Calculated properties

crystal  symmetry  system  functional  remark  result  lab value
Ca5(PO4)3F  P63/m  -  optB86b-vdW  -  volume 12 Å³/atom  volume = 12.51 Å³/atom (diffraction)
CdCl2-type CoCl2  -  -  PBE+D3  D3 may have made this false  lattice constant a 3.497 Å; lattice constant c 17.219 Å  a = 3.544 Å (CdCl2 type)
AuI  P42/ncm  -  rev-vdW-DF2  -  lattice constant a 4.285 Å; lattice constant c 14.039 Å  a = 4.36 Å (AuI type, tetragonal)
Eu2W3O12  C2/c  -  r2SCANh  -  calculated least direct gap 2.22 eV  -
W5B21  P63/m  -  r2SCAN+D4  -  energy of formation -0.2 eV/atom  -
full-Heusler Co2MnGe  -  -  hybrid DFT (HSE06)  -  lattice constant a 5.874 Å  a = 5.76 Å (polycrystal, 295 K, X-ray diffraction)
AlB2-type MnB2  -  -  BEEF-vdW  -  spin moment of Mn 2.38 μB  ordered moment = 2.6 μB (for Mn, by neutron diffraction)
cubic Laves phase ScAl2  -  -  MACE-MPA-0 (a learned potential that was trained on PBE), at its own relaxed structure and not DFT's  -  energy of formation -0.5 eV/atom  formation enthalpy = -0.4892 eV/atom (reaction calorimetry)
NaCl-type YbP  -  -  HSE06+D3  -  spin moment of Yb 0.99 μB  ordered moment = 0.79 μB (for Yb)
CsCl-type ZrCo  -  -  PBE+D3  -  volume 16 Å³/atom  volume = 16.29 Å³/atom (diffraction)
filled skutterudite CeFe4P12  -  -  B3LYP  -  energy of formation -0.4 eV/atom  -
cryolite (Na3AlF6)  -  -  DFT (r2SCAN)  -  volume 12 Å³/atom  volume = 11.79 Å³/atom (295 K, diffraction)
FeB-type MnB  -  -  LAK  -  net moment 1.2 μB/atom  saturation moment per atom = 0.915 μB (FeB type)
SmAlO3  Pnma  -  HSE06+D3  -  electronic permittivity 3.95  -
Ba3ThSe7  Imm2  on the r2SCAN+rVV10 structure  hybrid DFT (HSE06)  -  calculated least direct gap 1.78 eV  -
filled skutterudite LaFe4Sb12  -  -  PBE+D3  -  lattice constant a 9.068 Å  a = 9.139 Å
orthorhombic PdSe2  -  -  PBE+D3  -  volume 20 Å³/atom  volume = 21.20 Å³/atom (diffraction)
half-Heusler LaPdBi  -  -  vdW-DF3-opt2  -  elastic constant C33 132 GPa; elastic constant C44 28.8 GPa; elastic constant C66 28.8 GPa  -
211 MAX phase Ti2AlC  -  -  AM05  -  bulk modulus 147 GPa  bulk modulus = 144 GPa (polycrystal, ultrasonic speeds of sound)
Tl4PbTe3  I4/mcm  -  r2SCAN0  -  volume 33 Å³/atom  volume = 31.96 Å³/atom (diffraction)
pyrite-type OsS2  -  -  RPBE  -  energy of formation -0.2 eV/atom  formation enthalpy = -146.4 kJ/mol (298 K)
rock-salt CaO  Fm-3m  -  optB88-vdW  without LO-TO splitting  top optical phonon 279 cm-1  highest zone-centre phonon = 295 cm⁻¹ (infrared dielectric response)
Rb3Nb2AsSe11  Cc  -  PBE0  -  energy of formation -0.9 eV/atom  -
alpha-NaVO3  -  -  rVV10  -  calculated band gap 3.0 eV  band gap = 3.1 eV (powder, 295 K, diffuse reflectance)
trirutile CoSb2O6  -  -  RPBE  -  energy of formation -1.1 eV/atom  -
cubic SrTiO3  Pm-3m  -  rev-vdW-DF2  the highest polar mode's  TO phonon at Γ 529 cm⁻¹  -
EuIrGe3  I4mm  -  DFT (PBEsol)  in its own antiferromagnetic order  net moment 0.0 μB/atom  saturation moment per atom = 1.4 μB (single crystal, in a saturating field, high-field magnetization)
P-phase NaNbO3  Pbcm  -  r2SCAN+D4  -  volume 12 Å³/atom  volume = 11.89 Å³/atom (diffraction)
PrNi5  P6/mmm  -  DFT (r2SCAN)  -  lattice constant a 4.944 Å; lattice constant c 3.927 Å  a = 4.971, c = 3.972 Å (diffraction)
Pb4Ga4GeS12  P-421c  -  revPBE  -  calculated least direct gap 2.62 eV  band gap = 2.35 eV (tetragonal, approximate)
beta-alumina (NaAl11O17)  -  -  DFT (LDA)  -  volume 10 Å³/atom  volume = 10.53 Å³/atom (diffraction)
B2 YRh  -  -  r2SCANh  -  spin moment of Rh 0.26 μB  -